formula  symmetry  case  functional  remark  result  measured
CsErTe3Zn  Cmcm, no. 63  -  r2SCAN+D3  -  a 4.355 Å; b lattice parameter 16.809 Å; c-axis length 11.544 Å  a = 4.36, b = 16.706, c = 11.534 Å (153 K, diffraction, on the paper's own axes)
cristobalite-type BPO4  I-4  -  rev-vdW-DF2  -  a 4.337 Å; c-axis length 6.690 Å  a = 4.341, c = 6.637 Å (tetragonal, ordered low-cristobalite superstructure, powder X-ray diffraction)
chalcopyrite AgGaSe2  -  -  GGA-PBEsol  -  C33 70.8 GPa; C44 23.1 GPa; C66 29.0 GPa  C33 = 70.7 GPa (inelastic neutron scattering), C44 = 21.2 GPa (inelastic neutron scattering), C66 = 24.7 GPa (inelastic neutron scattering)
CsLiO4S  Pnma, no. 62  -  HSE06+D3  -  computed band gap 7.30 eV  -
AuI  P42/ncm  -  r2SCAN, corrected for spin-orbit coupling  -  E_form -0.05 eV atom⁻¹  formation enthalpy = 0 eV/atom (powder, 298.15 K, evaluated thermochemical table)
CuFeSe2  P-42m, no. 111  structure from r2SCAN relaxation  HSE06  -  computed min. direct gap 1.61 eV  -
anatase TiO2  I41/amd  -  r2SCAN+D4  the highest of several in any direction  wavenumber of the LO mode at the zone centre 868 cm^-1  -
CdCr2Se4 spinel  -  -  revPBE  -  spin magnetic moment μS on the chromium atom 2.91 μB  -
half-Heusler NiSnZr  F-43m, no. 216  -  vdW-DF2  -  bulk modulus K 102 GPa  -
F4MgSr  P2_1, no. 4  -  GGA-PBEsol  -  a 7.505 Å; b lattice parameter 16.852 Å; c-axis length 7.774 Å; lattice parameter β 104.90 °  -
wulfenite (MoO4Pb)  -  -  B3LYP  -  isotropic modulus of rigidity 21.6 GPa; effective isotropic Young modulus Y 58.3 GPa; isotropic Poisson ratio ν 0.353; C11 96.6 GPa; C12 61.3 GPa; C13 49.0 GPa  shear modulus = 24 GPa, Young's modulus = 66 GPa, Poisson's ratio = 0.342 (298 K, Hill average from single-crystal elastic constants, ultrasonic pulse), C11 = 108 GPa (experiment of Gabrielyan 1975), C12 = 68 GPa (wulfenite, 298 K), C13 = 50.7 GPa (experiment of Gabrielyan 1975)
Ce2O3  P-3m1, no. 164  -  PBE+D3  -  magnetization M 0.40 Bohr magnetons per atom  -
gaspéite (CNiO3)  -  -  PBE0  -  spin magnetic moment μS on the nickel atom 1.74 μB  ordered moment = 1.9 μB (for Ni, at 4.5 K, by neutron diffraction, on a powder)
As2Na2OTi2  I4/mmm, no. 139  -  r²SCAN  -  computed band gap 0.18 eV  -
antifluorite Na2Se  Fm-3m, no. 225  -  r2SCAN0  -  atomic volume 25.9 Å^3/atom  volume = 26.31 Å³/atom (diffraction)
CoPS3  C2/m, no. 12  -  LDA  -  atomic volume 16.4 Å^3/atom  -